DFT results

Hg6S2Te3Se [P1] was studied in Stillinger-Weber (force field) (remark: without LO-TO splitting), where its highest zone-center phonon frequency equals 332 cm-1.
TiAu3 [Pm-3m] was studied in MACE-MPA-0 (machine-learned potential) (remark: without LO-TO splitting), where its highest zone-center phonon frequency equals 117 cm-1.
Within DFT-r2SCAN, monoclinic ordered Ga0.8Al0.2 [C2/m, no. 12] (remark: without LO-TO splitting) is found to have a highest zone-center phonon frequency of 214 cm-1.
orthorhombic RaAlInTe4 [I222, no. 23] (-1.2% [100] uniaxial strain) was studied in DFT-r2SCAN (remark: without LO-TO splitting), where its highest zone-center phonon frequency equals 310 cm-1.
cubic WPt3 [Pm-3m, no. 221] was studied in DFT-HSE06 (remark: without LO-TO splitting), where its highest zone-center phonon frequency equals 165 cm-1.
Within MACE-MPA-0 (machine-learned potential), half-Heusler TiIrAs [F-43m, no. 216] (remark: without LO-TO splitting) is found to have a highest zone-center phonon frequency of 227 cm-1.
Within MACE-MPA-0 (machine-learned potential), Pd2In3 [P-3m1] (+1.2% uniaxial strain along [0001]) (remark: without LO-TO splitting) is found to have a highest zone-center phonon frequency of 159 cm-1.
monoclinic Pd2B [C2/m, no. 12] was studied in DFT-r2SCAN (remark: without LO-TO splitting), where its highest zone-center phonon frequency equals 556 cm-1.
orthorhombic ordered Si0.5Ge0.125Sn0.375 [Pmm2, no. 25] (P = 2 GPa) was studied in DFT-r2SCAN (remark: without LO-TO splitting), where its highest zone-center phonon frequency equals 448 cm-1.
Within PET-OMat-S (machine-learned potential), A-type Gd2O3 (-3.6% biaxial strain parallel to (10-10)) (remark: without LO-TO splitting) is found to have a highest zone-center phonon frequency of 481 cm-1. Experiment gives unstrained Gd2O3 (Ia-3) a highest zone-centre phonon of 569 cm⁻¹ (powder, Raman).
orthorhombic TiTa3Si2 [Fmm2, no. 42] ((001) biaxial strain, ε∥ = +1.5%, ε⊥ = 0) was studied in PET-OMat-S (machine-learned potential) (remark: without LO-TO splitting), where its highest zone-center phonon frequency equals 389 cm-1.
tetragonal ordered Ge0.25Si0.75 [I-42d, no. 122] (+3% [100] uniaxial strain) was studied in DFT (LDA) (remark: without LO-TO splitting), where its highest zone-center phonon frequency equals 493 cm-1. When Ge0.25Si0.75 (diamond-type random alloy, Fd-3m) is measured, the highest zone-centre phonon is 502 cm⁻¹ (film, 300 K, Raman scattering).